chalcostibite CuSbS2 (Pnma) was studied in r²SCAN, where its volume equals 21.0 Å³ per atom. When it is measured, the volume is 20.69 Å³/atom (diffraction).
Within MACE-MPA-0 (machine-learned potential), SnCuPdAg (I-4m2) is found to have a volume of 16.6 Å³ per atom.
Al3GaSbAs3 (R3m) ([1-100] axis strained uniaxially by -3.6%) was studied in SCAN+rVV10, where its volume equals 23.7 Å³ per atom.
AlNiRuMn (F-43m) ([001] axis strained uniaxially by +0.75%) was studied in SCAN+rVV10, where its volume equals 12.5 Å³ per atom.
Within HSE06, IrCoLaGe2 (I-4m2) is found to have a volume of 17.8 Å³ per atom.
Within PBEsol, Ag2CdPt (P-6m2) is found to have a volume of 16.7 Å³ per atom.
Within r²SCAN+D3(BJ), monoclinic As2Se3 (P2_1/c) ((010) plane strained biaxially by +2.25%) is found to have a volume of 27.1 Å³ per atom. Experiment gives unstrained As2Se3 (P21/c) a volume of 25.62 Å³/atom (diffraction).
Within MACE-MPA-0 (machine-learned potential), Ga2CoNb (P4/mmm) ([100] axis strained uniaxially by -2%) is found to have a volume of 14.2 Å³ per atom.
Within r²SCAN, MgO (P3m1) is found to have a volume of 11.9 Å³ per atom. Measurements on MgO (Fm-3m) find a volume of 9.35 Å³/atom (300 K, diffraction).
Within PBEsol, InAu2AsS4 (P1) is found to have a volume of 23.8 Å³ per atom.
GaInO3 (R3c) was studied in PET-MAD-S 1.6 (machine-learned potential), where its volume equals 11.0 Å³ per atom. Experimentally, GaInO3 (P63/mmc) has a volume of 11.42 Å³/atom (diffraction).
Within PET-OMat-S (machine-learned potential), B3P2Sb (P3m1) (+1% biaxial strain in the (0001) plane) is found to have a volume of 14.1 Å³ per atom.
YSi2 (P6/mmm) (+2.4% uniaxial strain along [1-100]) was studied in SevenNet-0 (machine-learned potential), where its volume equals 19.3 Å³ per atom. Experiment gives unstrained YSi2 (P6/mmm) a volume of 17.53 Å³/atom (diffraction).
Within HSE06, W2N (P6_3/mmc) ((0001) plane strained biaxially by +0.8%) is found to have a volume of 12.1 Å³ per atom.
Hf2CN (Pmma) was studied in PBEsol, where its volume equals 11.8 Å³ per atom.
Cs3F2Br (P-3m1) ((10-10) plane strained biaxially by -4.5%) was studied in PBEsol, where its volume equals 30.5 Å³ per atom.
ZnAuCuGeS4 (I-4) was studied in PET-MAD-S 1.6 (machine-learned potential), where its volume equals 19.8 Å³ per atom.
GaNb2C (R3m) was studied in PBEsol, where its volume equals 14.1 Å³ per atom.
In4GeBi2S (I-42m) was studied in SevenNet-l3i5 (machine-learned potential), where its volume equals 34.6 Å³ per atom.
Within PET-MAD-S 1.6 (machine-learned potential), CuAl2-type NiTa2 ((001) plane strained biaxially by +3%) is found to have a volume of 16.0 Å³ per atom. Experimentally, unstrained NiTa2 (I4/mcm) has a volume of 15.55 Å³/atom (diffraction).
beta-GaN was studied in LDA, where its volume equals 11.1 Å³ per atom. Experiment gives GaN (P63mc) a volume of 11.52 Å³/atom (diffraction).
Within MS1, Ca2PF (Pmmn) ((001) plane strained biaxially by +3%) is found to have a volume of 22.5 Å³ per atom.
Within HSE06, GaNiTi (P-62m) ((10-10) plane strained biaxially by -1%) is found to have a volume of 13.5 Å³ per atom. Experiment gives unstrained GaNiTi (P-62m) a volume of 14.08 Å³/atom (diffraction).
PdRhTi4 (P4/mmm) was studied in PET-OMat-S (machine-learned potential), where its volume equals 15.8 Å³ per atom.
Within r²SCAN, AgHgAlTe3 (Cm) is found to have a volume of 32.3 Å³ per atom.
AuCl (I4_1/amd) was studied in r²SCAN, where its volume equals 25.7 Å³ per atom.
Sn2CaSb (P4/mmm) ((001) plane strained biaxially by -1.5%) was studied in PBEsol, where its volume equals 25.7 Å³ per atom.
Within r²SCAN+rVV10, MgSc3Fe2 (P4/mmm) (remark: doubtful: the cells may be in different spin or electronic states, so their differences needn't come from the stated change) is found to have a volume of 17.6 Å³ per atom.
Al7P2As2Sb3 (I-4m2) was studied in PBEsol, where its volume equals 24.6 Å³ per atom.
Mg2BaO3 (Immm) was studied in r²SCAN, where its volume equals 13.2 Å³ per atom.
Within r²SCAN, ZnAg2SiSTe3 (Cm) is found to have a volume of 27.4 Å³ per atom.
LiAgK2TeSe (I2_12_12_1) was studied in HSE06, where its volume equals 28.2 Å³ per atom.